Calculated properties

Crystal, Symmetry, Method, Volume [A^3/atom], experiment
hexagonal LiO, "P-6m2, hexagonal", AM05, 8, LiO (P63/mmc): volume 8.47 Å³/atom (diffraction)